DFT results

## GeSi₃ in No. 156
HSEsol results
theoretical largest energy gap near the Fermi level: 0.833 eV
theoretical E_gap (HOMO-LUMO): 0.833 eV

## Sc₅InN₆ in No. 10
PBEsol0 results
theoretical largest energy gap near the Fermi level: 2.199 eV
theoretical E_gap (HOMO-LUMO): 2.199 eV

## CdSbS2Br in C2/m, Se substituting for Br, 25% Se
HSE results
remark: doubtful
theoretical largest energy gap near the Fermi level: 1.205 eV

## YAlO3 in R-3c, Ba substituting for Y, 25% Ba
HSE results
theoretical largest energy gap near the Fermi level: 5.804 eV
theoretical E_gap (HOMO-LUMO): 0.000 eV
net spin magnetisation per cell: 0.999 μ_B
largest local spin magnetic moment μ_spin: 0.265 μ_B

## Mg₂GaAl₃O₈ in No. 166
HSE03 results
theoretical largest energy gap near the Fermi level: 6.116 eV
theoretical E_gap (HOMO-LUMO): 6.116 eV

## NaH₂AlCO₅ in No. 74
HSE06@PBE results
theoretical largest energy gap near the Fermi level: 7.119 eV
theoretical E_gap (HOMO-LUMO): 7.119 eV

## MgZn3O4 in Pm, N substituting for O (site 4 of 8), 6.25% N
HSEsol results
remark: doubtful
theoretical largest energy gap near the Fermi level: 1.302 eV
net spin magnetisation per cell: 1 μ_B
largest local spin magnetic moment μ_spin: 0.453 μ_B
observed: MgZn3O4 (alloy, P63mc): band gap = 3.83 eV (film, optical absorption)

## SnGeS3Se in P1
GGA-PBEsol results
theoretical largest energy gap near the Fermi level: 1.725 eV
theoretical E_gap (HOMO-LUMO): 1.725 eV

## wurtzite SiC, As on the C site (AsC), 1 in 18
AM05 results
theoretical largest energy gap near the Fermi level: 1.885 eV
theoretical E_gap (HOMO-LUMO): 0.000 eV
observed: undoped SiC (2H, P63mc): band gap = 3.33 eV (indirect)

## SC16 AlAs
r²SCAN results
theoretical largest energy gap near the Fermi level: 0.760 eV
theoretical E_gap (HOMO-LUMO): 0.760 eV
observed: AlAs (F-43m): band gap = 2.16 eV

## Ge₄SnSiN₈ in No. 160, neutral Si-on-Ge antisite (SiGe) (6-fold site), 28-atom cell
PBE0 results
theoretical largest energy gap near the Fermi level: 3.307 eV
theoretical E_gap (HOMO-LUMO): 3.307 eV

## Ge3N4 in P31c
HSE06@PBE results
theoretical largest energy gap near the Fermi level: 3.716 eV
theoretical E_gap (HOMO-LUMO): 3.716 eV

## monoclinic ZrO₂, neutral O interstitial (Oᵢ), 24-atom cell
GGA-PBE results
theoretical largest energy gap near the Fermi level: 3.578 eV
theoretical E_gap (HOMO-LUMO): 3.578 eV
observed: undoped ZrO2 (monoclinic, P21/c): band gap = 5.83 eV (direct)

## MnCl₂ in No. 68
PBE+D3(BJ) results
theoretical largest energy gap near the Fermi level: 2.544 eV
theoretical E_gap (HOMO-LUMO): 2.544 eV

## Ta2O5 in Pmmn
HSE results
theoretical largest energy gap near the Fermi level: 3.767 eV
theoretical E_gap (HOMO-LUMO): 3.767 eV
observed: Ta2O5 (phase not stated): band gap = 4.0 eV (n-type)

## InAl5N6 in R3, neutral Al vacancy (site 1 of 3), 24-atom cell
HSE03 results
theoretical largest energy gap near the Fermi level: 1.661 eV
theoretical E_gap (HOMO-LUMO): 0.241 eV
net spin magnetisation per cell: 3 μ_B
largest local spin magnetic moment μ_spin: 0.536 μ_B

## BaNa₂S₂ in No. 164, neutral S interstitial (Sᵢ), 30-atom cell
GGA-PBE results
theoretical largest energy gap near the Fermi level: 2.670 eV
theoretical E_gap (HOMO-LUMO): 2.670 eV

## In₃Al₂P₃As₂ in No. 8
GGA-PBEsol results
theoretical largest energy gap near the Fermi level: 0.976 eV
theoretical E_gap (HOMO-LUMO): 0.976 eV

## In2AlP2As in P3m1
LDA results
theoretical largest energy gap near the Fermi level: 0.246 eV
theoretical E_gap (HOMO-LUMO): 0.246 eV

## ZrPtS₄ in No. 156, Nb on the Zr site (NbZr), 1 in 4
r2SCANh results
theoretical largest energy gap near the Fermi level: 0.247 eV
theoretical E_gap (HOMO-LUMO): 0.000 eV

## WMo₃S₈ in No. 44, Bi on the Mo site (BiMo) (site 1 of 2), 1 in 6
r2SCAN+rVV10 results
theoretical largest energy gap near the Fermi level: 0.206 eV
theoretical E_gap (HOMO-LUMO): 0.000 eV

## M'-type YTaO₄, neutral Y-on-Ta antisite (YTa), 24-atom cell
RPBE results
theoretical largest energy gap near the Fermi level: 3.647 eV
theoretical E_gap (HOMO-LUMO): 0.237 eV
observed: YTaO4 (P2/c): optical gap = 5.1 eV (at an unstated temperature, from absorption and luminescence, on a powder)

## MgZnCl₄ in No. 115, Au on the Mg site (AuMg), 1 in 4
HSE results
theoretical largest energy gap near the Fermi level: 2.957 eV
theoretical E_gap (HOMO-LUMO): 1.274 eV
net spin magnetisation per cell: 1 μ_B
largest local spin magnetic moment μ_spin: 0.482 μ_B

## SnGeO₂ in No. 129, neutral vacant O site (VO) (next to 4 Sn), 32-atom cell
HSE06@PBE results
remark: doubtful
theoretical largest energy gap near the Fermi level: 0.596 eV

## defect chalcopyrite ZnGa₂S₄
GGA-PBEsol results
theoretical largest energy gap near the Fermi level: 2.323 eV
theoretical E_gap (HOMO-LUMO): 2.323 eV

## SnSi₃Ge₄ in No. 5, Ga on the Si site (GaSi) (site 3 of 3), 1 in 12
GGA-PBE results
theoretical largest energy gap near the Fermi level: 0.282 eV
theoretical E_gap (HOMO-LUMO): 0.000 eV

## MgZnW2O8 in P2, F substituting for O (site 3 of 4), 1 in 16
GGA-PBE results
theoretical largest energy gap near the Fermi level: 2.775 eV
theoretical E_gap (HOMO-LUMO): 0.388 eV

## SiGe in No. 36, neutral Li at an interstitial site (Liᵢ), under +2.4% of biaxial strain in the (10-10) plane, 32-atom cell
GFN1-xTB (tight binding) results
theoretical largest energy gap near the Fermi level: 0.357 eV
theoretical E_gap (HOMO-LUMO): 0.000 eV
observed: Si0.5Ge0.5 (alloy, amorphous): optical gap = 1.43 eV (film, hydrogenated a-Si,Ge:H, about 50 at.% Ge, magnetron sputtered, Tauc plot)

## InGa₂N₃ in No. 8
r²SCAN results
theoretical largest energy gap near the Fermi level: 1.022 eV
theoretical E_gap (HOMO-LUMO): 1.022 eV

## Pb3ZrTi2O9 in Pm, Nb substituting for Ti (5-fold site), 1 in 4
r²SCAN results
theoretical largest energy gap near the Fermi level: 2.255 eV
theoretical E_gap (HOMO-LUMO): 0.000 eV

## AlGa₃P₄ in No. 215, Si on the Ga site (SiGa), 1 in 12
r²SCAN results
theoretical largest energy gap near the Fermi level: 1.837 eV
theoretical E_gap (HOMO-LUMO): 0.000 eV

## PbBr₂ in No. 156, neutral Pb interstitial (Pbᵢ), 36-atom cell
HSE03 results
theoretical largest energy gap near the Fermi level: 1.888 eV
theoretical E_gap (HOMO-LUMO): 1.095 eV
observed: undoped PbBr2 (Pnma): band gap = 4.1 eV (8 K, two-photon excitation spectroscopy)